Simulation summary

1. CaPbSn2O6 [Amm2, orthorhombic], at a pressure of 8 GPa: MACE-MPA-0 (machine-learned potential) cell volume per atom 13 A^3/atom
2. zinc-blende CuCl [F-43m]: GFN1-xTB (tight binding) cell volume per atom 21 A^3/atom [experimental value: volume = 19.90 Å³/atom (diffraction)]
3. In4GaAlN6 [Cm, monoclinic], [100] axis strained uniaxially by -2.4%: PBEsol cell volume per atom 14 A^3/atom
4. rutile GeO2 [P42/mnm], +0.5% biaxial strain in the (001) plane: PBE+D3(BJ)-ATM cell volume per atom 10 A^3/atom [experimental value: unstrained GeO2 (P42/mnm): volume = 9.20 Å³/atom (diffraction)]
5. Hg4SeTe3 [R3m], -4.5% biaxial strain in the (0001) plane: PBEsol cell volume per atom 31 A^3/atom
6. CeLaSb2Te2 [P4mm, tetragonal], [100] axis strained uniaxially by -0.5%: PBEsol cell volume per atom 29 A^3/atom
7. AlNbO4 [P-4m2]: SevenNet-0 (machine-learned potential) cell volume per atom 10 A^3/atom
8. LiSb [P4/mmm]: PET-OMAD-S (machine-learned potential) cell volume per atom 21 A^3/atom
9. seifertite (SiO2) [Pbcn]: PET-OMat-S (machine-learned potential) cell volume per atom 8 A^3/atom [experimental value: SiO2 (P3121): volume = 12.56 Å³/atom (diffraction)]
10. HgZnBiBr [P3m1, trigonal]: PBE cell volume per atom 35 A^3/atom
11. GaNbO4 [P-4m2, tetragonal]: PBEsol cell volume per atom 10 A^3/atom [experimental value: GaNbO4 (C2): volume = 12.59 Å³/atom (diffraction)]
12. BiSbN2Cl2 [Cmmm]: SevenNet-l3i5 (machine-learned potential) cell volume per atom 19 A^3/atom
13. cementite-type Ni3C, [001] axis strained uniaxially by +3.6%: r2SCAN cell volume per atom 9 A^3/atom
14. Li3NbO4 [Pnma, orthorhombic]: PBEsol cell volume per atom 12 A^3/atom [experimental value: Li3NbO4 (C2/m): volume = 9.48 Å³/atom (300 K, diffraction)]
15. NiTeSe [P3m1, trigonal], [0001] axis strained uniaxially by +1%: PW91 cell volume per atom 21 A^3/atom
16. In6SbAs2P3 [P31m, trigonal]: PBE cell volume per atom 29 A^3/atom